Computed values

Q: What does r2SCAN give for GdHf2N3 [No. 164]?
A: The largest site-resolved magnetic moment is 6.93 Bohr magnetons, the volume magnetization μ0M is 0.00 T, the abs(P(EF)) is 0.00 % and the ferromagnetic stabilization energy relative to the lowest competing magnetic order is -6 meV per magnetic atom.

Task: estimate the r²SCAN+rVV10 result for Cr2F5 [C2/c].
Answer: largest site-resolved magnetic moment 3.02 Bohr magnetons, volume magnetization μ0M 0.00 T and ferromagnetic stabilization energy relative to the lowest competing magnetic order -10 meV per magnetic atom
When it is measured, the ordered moment is 2.66 μB (for Cr, 2 K, neutron powder diffraction).

Task: estimate the r2SCAN result for Y15RuO16(O2)8 [No. 8] (remark: the magnetic order is undecided).
Answer: largest site-resolved magnetic moment 3.13 Bohr magnetons, volume magnetization μ0M 0.09 T and ferromagnetic stabilization energy relative to the lowest competing magnetic order 0.0 meV per magnetic atom

Q: What does r2SCAN give for Fe2Ir [Cmcm]?
A: The largest site-resolved magnetic moment is 3.21 Bohr magnetons, the volume magnetization μ0M is 2.09 T, the abs(P(EF)) is 31 % and the ferromagnetic stabilization energy relative to the lowest competing magnetic order is 77 meV per magnetic atom.

Q: What does r2SCAN give for MgNi2O3(O2) [No. 63] (remark: the magnetic order is undecided)?
A: The largest site-resolved magnetic moment is 1.16 Bohr magnetons, the volume magnetization μ0M is 0.00 T, the abs(P(EF)) is 0.00 % and the ferromagnetic stabilization energy relative to the lowest competing magnetic order is -1 meV per magnetic atom.

Q: What does r²SCAN+U give for Zn2NiTa2O8 [No. 15] (remark: the magnetic order is undecided)?
A: The largest site-resolved magnetic moment is 1.72 Bohr magnetons, the volume magnetization μ0M is 0.16 T and the ferromagnetic stabilization energy relative to the lowest competing magnetic order is 0.0 meV per magnetic atom.

Q: What does r2SCAN give for Mo4Cr5 [I4/mmm]?
A: The largest site-resolved magnetic moment is 2.67 Bohr magnetons, the volume magnetization μ0M is 0.00 T, the abs(P(EF)) is 0.00 % and the ferromagnetic stabilization energy relative to the lowest competing magnetic order is -221 meV per magnetic atom.

Q: What does r²SCAN+rVV10 give for Sc4Mg [No. 139] (remark: the magnetic order is undecided)?
A: The largest site-resolved magnetic moment is 0.56 Bohr magnetons, the volume magnetization μ0M is 0.26 T, the abs(P(EF)) is 1 % and the ferromagnetic stabilization energy relative to the lowest competing magnetic order is 1 meV per magnetic atom.

Q: What does r²SCAN0 give for Mg7MnSc16O32 [P-43m] (remark: the magnetic order is undecided)?
A: The largest site-resolved magnetic moment is 4.16 Bohr magnetons and the volume magnetization μ0M is 0.09 T.

Task: estimate the HSE06 result for Mg5VO6 [No. 12].
Answer: largest site-resolved magnetic moment 2.19 Bohr magnetons and ferromagnetic stabilization energy relative to the lowest competing magnetic order -149 meV per magnetic atom

Task: estimate the r²SCAN+rVV10 result for Ba2YCu3O7 [No. 47].
Answer: largest site-resolved magnetic moment 0.40 Bohr magnetons, volume magnetization μ0M 0.00 T, abs(P(EF)) 0.00 % and ferromagnetic stabilization energy relative to the lowest competing magnetic order -25 meV per magnetic atom

Q: What does r²SCAN+U give for Na2Ni3O5 [C2/m] (remark: the magnetic order is undecided)?
A: The largest site-resolved magnetic moment is 1.42 Bohr magnetons, the volume magnetization μ0M is 0.24 T, the abs(P(EF)) is 100 % and the ferromagnetic stabilization energy relative to the lowest competing magnetic order is -30 meV per magnetic atom.

Task: estimate the r2SCAN result for MnGa [No. 166].
Answer: largest site-resolved magnetic moment 3.48 Bohr magnetons, volume magnetization μ0M 0.00 T, abs(P(EF)) 0.00 % and ferromagnetic stabilization energy relative to the lowest competing magnetic order -62 meV per magnetic atom
Experimentally, MnGa (L1_0, P4/mmm) has a saturation magnetisation of 0.78 T.

Task: estimate the r²SCAN+U result for Ba(VO)2(AsO4)2 [No. 14].
Answer: largest site-resolved magnetic moment 0.72 Bohr magnetons, volume magnetization μ0M 0.00 T and ferromagnetic stabilization energy relative to the lowest competing magnetic order -1 meV per magnetic atom

Q: What does r²SCAN+rVV10 give for alpha-CeC2?
A: The largest site-resolved magnetic moment is 0.68 Bohr magnetons, the volume magnetization μ0M is 0.00 T, the abs(P(EF)) is 0.00 % and the ferromagnetic stabilization energy relative to the lowest competing magnetic order is -15 meV per magnetic atom.
Measurements on it find an ordered moment of 1.74 μB (for Ce, 5 K, neutron powder diffraction).

Task: estimate the r2SCAN result for ZrFe15Pt40 [No. 1].
Answer: largest site-resolved magnetic moment 3.45 Bohr magnetons, volume magnetization μ0M 0.88 T, abs(P(EF)) 54 % and ferromagnetic stabilization energy relative to the lowest competing magnetic order 27 meV per magnetic atom

Task: estimate the r2SCAN result for inverse Heusler Fe2CoSi [No. 216].
Answer: largest site-resolved magnetic moment 2.81 Bohr magnetons, volume magnetization μ0M 1.42 T, abs(P(EF)) 13 % and ferromagnetic stabilization energy relative to the lowest competing magnetic order 126 meV per magnetic atom
Experiment gives it a saturation moment per atom of 1.3 μB (polycrystal, 1.8 K, SQUID magnetometry).

Q: What does r2SCAN give for Mn4Si7 [No. 116]?
A: The largest site-resolved magnetic moment is 0.67 Bohr magnetons and the volume magnetization μ0M is 0.00 T.

Q: What does r²SCAN+rVV10 give for GdCl3 [No. 12]?
A: The largest site-resolved magnetic moment is 6.95 Bohr magnetons, the volume magnetization μ0M is 0.00 T and the ferromagnetic stabilization energy relative to the lowest competing magnetic order is -2 meV per magnetic atom.
When GdCl3 (Y(OH)3 type, P63/m) is measured, the saturation magnetisation is 0.844 T.

Q: What does r2SCAN give for Zr6Mn7 [C2/m] (remark: the magnetic order is undecided)?
A: The largest site-resolved magnetic moment is 3.38 Bohr magnetons, the volume magnetization μ0M is 0.34 T and the abs(P(EF)) is 10 %.

Q: What does r2SCAN give for Fe5Co6Ga [No. 71]?
A: The largest site-resolved magnetic moment is 3.09 Bohr magnetons, the volume magnetization μ0M is 2.10 T, the abs(P(EF)) is 56 % and the ferromagnetic stabilization energy relative to the lowest competing magnetic order is 198 meV per magnetic atom.

Task: estimate the r2SCAN result for BaCrN2 [Cmce].
Answer: largest site-resolved magnetic moment 1.03 Bohr magnetons, volume magnetization μ0M 0.00 T, abs(P(EF)) 0.00 % and ferromagnetic stabilization energy relative to the lowest competing magnetic order -81 meV per magnetic atom

Q: What does r2SCAN give for Sc3VO6 [No. 148] (remark: the magnetic order is undecided)?
A: The largest site-resolved magnetic moment is 1.51 Bohr magnetons, the volume magnetization μ0M is 0.20 T and the ferromagnetic stabilization energy relative to the lowest competing magnetic order is 0.0 meV per magnetic atom.

Q: What does r2SCAN give for Co13Ga3 [No. 38]?
A: The largest site-resolved magnetic moment is 1.89 Bohr magnetons, the volume magnetization μ0M is 1.38 T, the abs(P(EF)) is 35 % and the ferromagnetic stabilization energy relative to the lowest competing magnetic order is 71 meV per magnetic atom.

Q: What does r²SCAN+rVV10 give for MgV8O20 [No. 6] (remark: the magnetic order is undecided)?
A: The largest site-resolved magnetic moment is 0.40 Bohr magnetons, the volume magnetization μ0M is 0.07 T, the abs(P(EF)) is 100 % and the ferromagnetic stabilization energy relative to the lowest competing magnetic order is 0.0 meV per magnetic atom.

Q: What does r²SCANh give for CaVSi2O6 [No. 15]?
A: The largest site-resolved magnetic moment is 2.22 Bohr magnetons, the volume magnetization μ0M is 0.00 T and the ferromagnetic stabilization energy relative to the lowest competing magnetic order is -77 meV per magnetic atom.

Q: What does r²SCAN+rVV10 give for Mn3WO6 [R-3]?
A: The largest site-resolved magnetic moment is 4.02 Bohr magnetons, the volume magnetization μ0M is 0.00 T and the ferromagnetic stabilization energy relative to the lowest competing magnetic order is -37 meV per magnetic atom.
In the lab, Mn3WO6 (Ni3TeO6-type, R3) shows an ordered moment of 4.2 μB (for Mn, 5 K, neutron powder diffraction).

Task: estimate the r²SCAN+U+rVV10 result for Ni(NO3)2·2H2O [P21/c] (remark: the magnetic order is undecided).
Answer: largest site-resolved magnetic moment 1.72 Bohr magnetons, volume magnetization μ0M 0.17 T and ferromagnetic stabilization energy relative to the lowest competing magnetic order 0.0 meV per magnetic atom

Task: estimate the r²SCAN+U result for 2H-CuCrO2.
Answer: largest site-resolved magnetic moment 2.44 Bohr magnetons, volume magnetization μ0M 0.00 T and ferromagnetic stabilization energy relative to the lowest competing magnetic order -7 meV per magnetic atom
Measurements on CuCrO2 (R-3m) find an ordered moment of 2.8 μB (single crystal, for Cr, 5 K, neutron diffraction).

Q: What does r2SCAN give for Cs2Co3S4 [No. 72]?
A: The largest site-resolved magnetic moment is 2.26 Bohr magnetons, the volume magnetization μ0M is 0.00 T and the ferromagnetic stabilization energy relative to the lowest competing magnetic order is -152 meV per magnetic atom.

Task: estimate the r2SCAN result for V2Rh5Ge [No. 55] (remark: the magnetic order is undecided).
Answer: largest site-resolved magnetic moment 1.18 Bohr magnetons, volume magnetization μ0M 0.00 T, abs(P(EF)) 0.00 % and ferromagnetic stabilization energy relative to the lowest competing magnetic order -5 meV per magnetic atom

Task: estimate the r²SCAN+rVV10 result for USnTe4 [No. 44] (remark: the magnetic order is undecided).
Answer: largest site-resolved magnetic moment 2.13 Bohr magnetons, volume magnetization μ0M 0.12 T and ferromagnetic stabilization energy relative to the lowest competing magnetic order 0.0 meV per magnetic atom